Computed values

formula  symmetry  case  functional  volume [A^3/atom]  experiment
Sn2Si2Ge  R3m, No. 160  -  r2SCAN  26.3  -
Cu3PS4 (copper thiophosphate)  P-43m, No. 215  -  PET-MAD-S 1.6 (machine-learned potential)  17.2  Cu3PS4 (Pmn21): volume 17.52 Å³/atom (diffraction)
Pd2AuZn6  P-62m, No. 189  -  r2SCAN+SOC  14.7  -
Sr2TeBr2  R-3m, No. 166  -  r2SCAN+D3(BJ)  37.0  -
In2O3  R3m  -  TM  13.6  In2O3 (R-3c): volume 12.61 Å³/atom (diffraction)
NbO2F (niobium dioxyfluoride)  Cc, No. 9  -  PET-OMat-S+D3(BJ) (machine-learned potential)  14.8  -
SrGaAlS4  P4/nbm, No. 125  -  PBEsol  22.9  -
GaAl2BSb4  R3m, No. 160  -  LDA  25.5  -
CdSc3Ag2  P4/mmm, No. 123  -  r2SCAN  20.6  -
TiTa2W3  Amm2, No. 38  -  PET-MAD-S 1.6 (machine-learned potential)  16.7  -
CsAuO2  C2/m, No. 12  -  PBEsol  20.3  -
Cd4SSeTe2  R3m  -  r2SCAN  31.0  -
TiPt3  I4/mmm, No. 139  -  HSE12s  14.9  TiPt3 (P-3m1): volume 14.61 Å³/atom (diffraction)
Cs6OTe2  P-3m1, No. 164  -  optPBE-vdW  43.6  -
Al2AsSb  P-4m2, No. 115  (001) plane strained biaxially by -1.2%  rSCAN  25.7  -
TaPt  Pmma, No. 51  [001] axis strained uniaxially by -2%  r2SCAN  16.0  -
WPtAg  P4/nmm, No. 129  -  MACE-MPA-0 (machine-learned potential)  16.4  -
MgMoBr6  R-3, No. 148  -  HSE06  27.9  -
Ca3Mg  P63/mmc  -  LDA  33.0  -
InAlP2  P-4m2  -  PBEsol  22.8  -
scheelite-type scandium vanadate  I41/a, No. 88  -  WC  10.3  ScVO4 (I41/amd): volume 11.79 Å³/atom (296 K, diffraction)
Al4PAsSb2  P-4m2, No. 115  -  HISS+SOC  25.0  -
LiScPtSn  F-43m, No. 216  -  rMS-RPBEl  17.2  -
BaAg2S2  P-3m1, No. 164  -  PBEsol  22.8  volume 23.97 Å³/atom (diffraction)
WPtGe  P4/nmm, No. 129  -  PET-OMat-S (machine-learned potential)  17.0  -
CdZn3O4  P-4m2, No. 115  [001] axis strained uniaxially by +1%  optB86b-vdW  13.1  -
RhPd3Zn4  P4/mmm, No. 123  -  PBEsol  13.5  -
SrAg  Pm-3m, No. 221  -  MACE-MPA-0 (machine-learned potential)  31.0  SrAg (Pnma): volume 31.64 Å³/atom (diffraction)
marcasite-type ruthenium ditelluride  -  -  r2SCAN  23.1  volume 22.66 Å³/atom (diffraction)
AuLiIn2O4  P-6m2, No. 187  at p = 4 GPa  LDA  13.3  -
MgTe (magnesium telluride)  R3m, No. 160  -  HSE06  33.8  MgTe (P63mc): volume 32.42 Å³/atom (diffraction)
YTiNbIr2  I-4m2  -  r2SCAN+D3(BJ)-ATM  19.7  -